First-principles data

Q: What does r²SCAN give for YCu2Zn in P63/mmc?
A: The theoretical density is 6.87 g/cm³, the signed distance to the hull of all other phases (positive above) is 19 meV/atom, the cohesive energy of the solid is 3.62 eV/atom and the density of states at the Fermi level is 0.69 per eV per atom.

Q: What does derived from AMSET without the carriers' screening of phonons (r2SCAN's bands fitted to HSE06's, with spin-orbit coupling), and from the phonons' Boltzmann equation (r2SCAN+rVV10) give for indium sulfide (In4S3) in Pnnm, no. 58 (temperature: 300)?
A: The ZT_max (p-type, T = 600 K, κ_ph scaled from 300 K) is 0.49.

Task: estimate the r²SCAN result for SrLaO2(O2) in Cm, no. 8 (remark: the magnetic order is undecided).
Answer: max. atomic moment 0.32 μB, magnetisation μ_0M 0.12 T and energy advantage of parallel spin alignment over the best alternative arrangement 0.0 meV per magnetic atom

Q: What does r²SCAN give for VBO4 in I41/amd?
A: The bulk modulus B is 280 GPa.

Task: estimate the r²SCAN result for Tm15H4O15F11 in P3m1, no. 156.
Answer: bulk modulus B 135 GPa

Task: estimate the perturbation theory (r2SCAN) result for ScSiTe3 in R-3, no. 148 (temperature: 600, bands: hse06, carriers: electrons, doping: 19).
Answer: high-frequency dielectric constant used as input to AMSET 9.4

Task: estimate the r2SCAN+rVV10 result for α-N2O4.
Answer: E_form -0.2 eV/atom

Experiment gives BaZrO3 (Pm-3m) an electronic permittivity of 4.
Task: estimate the GGA-PBEsol result for cubic BaZrO3.
Answer: clamped-ion dielectric permittivity ε(∞) 4.93, frequency of the lowest Γ-point optical mode 89 cm-1, highest optical phonon frequency for q → 0 including the nonanalytic term 691 cm-1 and average frequency of the IR-active modes 102 cm-1

Task: estimate the r²SCAN result for Cd2Te3O8 in C2/c, no. 15.
Answer: theoretical density 5.38 g/cm³, signed distance to the hull of all other phases (positive above) -3 meV/atom and cohesive energy of the solid 3.65 eV/atom

Task: estimate the r2SCAN, intrinsic part, bands filled at 300 K result for InBi3 intermetallic in Pm-3m, no. 221.
Answer: σ_SH (r2SCAN, spin ∥ spin current) 0 ħ/e S/cm and spin Hall conductivity σ_SH from the r2SCAN meta-GGA 967 ħ/e S/cm

Task: estimate the GGA-PBEsol result for lutetium tin carbide (Lu2SnC) in R-3m, no. 166.
Answer: net magnetic moment μ 0.0 μB per atom

Experimentally, KNaNbOF5 (P4/nmm) has a highest zone-centre phonon of 975 cm⁻¹ (ATR infrared spectroscopy).
Task: estimate the r²SCAN result for KNaNbOF5 in Pna21, no. 33 (remark: without LO-TO splitting).
Answer: highest optical phonon frequency at Γ 955 cm-1

Q: What does r²SCAN give for magnesium platinum oxide (MgPt3O6) in Cmmm, no. 65 (temperature: 300)?
A: The lattice thermal conductivity κ_L in the c direction at room temperature from the phonon BTE with the r2SCAN functional is 39.55 W/m-K.

Q: What does r2SCAN+rVV10 give for indium aluminum selenide (InAlSe3) in R3m, no. 160?
A: The E_form is -0.8 eV/atom.

Task: estimate the HSE result for RuOsAl4 intermetallic in F222, no. 22.
Answer: net magnetic moment μ 0.0 μB per atom

Task: estimate the r2SCAN+rVV10 result for AcTe2S in Cmcm.
Answer: bulk modulus B 47 GPa

Q: What does r²SCAN give for niobium iridium silicide (Nb6IrSi) in F4132, no. 210?
A: The net magnetic moment μ is 0.0 μB per atom.

Task: estimate the r²SCAN result for lutetium copper oxide (LuCuO2) in P42/mmc, no. 131.
Answer: calculated smallest direct gap 2.33 eV

Q: What does Ziman's formula (on r2SCAN's electron-phonon coupling, with PBEsol's spin-orbit correction) give for AcMgCdAl2 intermetallic in I-4m2, no. 119 (spin-orbit: if heavy)?
A: The relative increase in electron-phonon resistivity with temperature at room temperature in r²SCAN (spin-orbit correction included, if any) is 0.367 % per K.

Task: estimate the r²SCAN result for Ni3Ga2Si in P6/mmm.
Answer: E_form -0.3 eV/atom

Q: What does HSE06, with r2SCAN's spin-orbit correction give for ruthenium arsenide (RuAs4) in C2/c, no. 15 (wavelength: 980, thickness: 1000, diameter: 20, bias: 1, gap: HSE06, bands: hse06)?
A: The calculated absorber energy bandgap (E_g) in the photodiode is 0.88 eV.

Q: What does r²SCAN give for Be5Ge2Si3N10 in P-4m2, no. 115 (temperature: 300)?
A: The lattice thermal conductivity κ_L in the c direction at room temperature from the phonon BTE with the r2SCAN functional is 39.50 W/m-K.

Task: estimate the r2SCAN+rVV10 result for pyrochlore Sc2Si2O7 in Fd-3m.
Answer: E_form -3.5 eV/atom

Q: What does r²SCAN give for the (105) surface plane of Nd3GeS2 in Immm, no. 71?
A: The work function is 2.8 eV.

Task: estimate the r2SCAN with the gap of HSE06, with independent particles result for magnesium beryllium aluminum nitride (Mg3Be12Al2N12) in P-31m, no. 162.
Answer: largest principal refractive index in the long-wavelength limit 2.11 and WDD single-effective-oscillator energy E_o 10.6 eV

Measurements on LaZnAsO (P4/nmm) find a band gap of 1.5 eV (tetragonal ZrCuSiAs-type, quoted from earlier work).
Q: What does HSE give for ZrCuSiAs-type LaZnAsO in P4/nmm, no. 129?
A: The calculated bandgap is 1.3 eV.

In experiments on (SF3)(BF4) (Pnma), the volume is 13.77 Å³/atom (diffraction).
Q: What does optB86b-vdW give for (SF3)(BF4) in Pnma?
A: The mean atomic volume is 13 Å³/atom.

Q: What does DFT-LDA give for the (112) surface of BaCaSn6 in P4/mmm?
A: The work function is 3.7 eV.

Q: What does r²SCAN give for CdIr2O4 in Fd-3m?
A: The E_form is -0.8 eV/atom.

Q: What does PBEsol, with HSE06's band energies give for WMoSe3S in P3m1 (carriers: holes)?
A: The percentage of hole resistivity due to acoustic phonon scattering (rounded to the nearest 5%) is 40 % and the density of states effective mass m*_d of holes from HSE06 bands is 0.79 m0.

Task: estimate the r2SCAN with independent particles and G0W0's gap result for tin oxide (Sn27O52) in P2/m, no. 10 (gap: G0W0, wavelength: 589, thickness: 500).
Answer: polarization-dependent absorption edge shift 0.69 eV, α(589 nm) 0.00 per μm, maximum theoretical power conversion efficiency (PCE) of a solar absorber layer 500 nm thick 0.5 % and ion-clamped dielectric constant within the independent-particle approximation (IPA) 3.64

Task: estimate the linear response in r2SCAN result for Sc4O3N in Pm-3m, no. 221 (spin-orbit: if heavy).
Answer: λ 0.56